Computed values

With GGA-PBE, we obtain for Ni<sub>3</sub>PtPd<sub>2</sub>Au<sub>2</sub> (Fmm2) a formation energy of 0.08 eV per atom.
With GGA-PBE, we obtain for InGa2Se2S (Cm) a hole mass (harmonic mean over directions) of 0.231 m_e.
Calculations on YScAl<sub>4</sub>N<sub>6</sub> (Cm) with GGA-PBE yield a density of 4.417 g/cm³, a mean distance to the nearest neighbour of 2.077 Å, a lattice constant a of 15.81 Å, a lattice constant b of 3.044 Å, a lattice constant c of 5.389 Å and a β of the conventional cell of 109.1 °.
Calculations on a (0 1 0) slab of mohite (Cu<sub>2</sub>SnS<sub>3</sub>) (17.1-Å-thick slab) with HSE03 yield an ionization potential of 5.47 eV. In the lab, Cu2SnS3 (Cc) shows an ionisation energy of 5.18 eV (powder, photoemission yield spectroscopy).